First-principles data

crystal	space group	case	theory	modulus of rigidity [GPa]	elastic modulus (E) [GPa]	experiment
ZrTa2C3	P-3m1	-	GGA-PBEsol	216	525	-
CaPtO3	Cmcm	-	r²SCAN	81	209	-
Ga3AlO6	R-3	-	r²SCAN	115	296	-
Co5Ni3Al18	Cm	-	r²SCAN	98	238	-
Rb2BaO2	P21/c	-	r²SCAN+rVV10	10	26	-
Na4Au3Ga	I4/mcm	-	r²SCAN	14	38	-
LiSr3Al	Cmcm	-	r²SCAN+rVV10	14	33	-
corundum-type gallium oxide	-	-	r²SCAN+rVV10	106	277	Ga2O3 (R-3c): Young's modulus = 283.4 GPa (film, (0001) face, nanoindentation); Ga2O3 (β, C2/m): shear modulus = 88 GPa (298 K, Voigt average of measured single-crystal stiffnesses)
Sc2CrGe2	P4/mbm	NSP calculation	r²SCAN	51.3	134	-
NaTaN2	R-3m	-	r²SCAN	107	258	-
PbS2 (lead(IV) sulfide)	Fd-3m	-	r²SCAN	19	47	-
CrThN2	P4/mmm	-	r²SCAN	121	298	-
Mg4Te3Se	Pmn21	-	r²SCAN	14	38	-
Fe4Co8GaSi3	R-3m	-	r²SCAN	119	305	-
trirutile Ta2VO6	-	-	r²SCAN+U	93	243	-
Cs3B3Se10	P-1	-	r²SCAN+rVV10	11	27	-
Sc4GaS2	Cmcm	-	r²SCAN	49	125	-
La2Ni3Ga	P63/mmc	-	GGA-PBEsol	15	44	-
Cs6MgS4	P63mc	-	r²SCAN+rVV10	10	25	-
Sc4GeTe3	Pm-3m	-	r²SCAN+rVV10	44	111	-
Ca5Si2N6	C2/c	-	r²SCAN	52	135	-
Li2CN2 (lithium cyanamide)	I4/mmm	-	r²SCAN	16	42	-
TbAl4	Imma	-	r²SCAN	59	144	-
Na5P3O10·6H2O	P-1	-	r²SCAN+rVV10	15	39	-
chalcopyrite silver aluminum selenide	I-42d	-	r²SCAN	18	48	-
Zr3C2	R-3m	-	r²SCAN+rVV10	70	181	-
SrPt2As2	P21/c	-	r²SCAN	32	87	-
TaPd	P4/nmm	-	r²SCAN	78	210	-
Y2Mo3Si4	P21/c	-	r²SCAN	105	260	-
NaVO2F2	P2/c	-	r²SCAN	25	66	-
RbK2Ag3As2	R-3m	-	r²SCAN+rVV10	15	38	-
alpha-copper gallium oxide	-	-	r²SCAN	66	177	-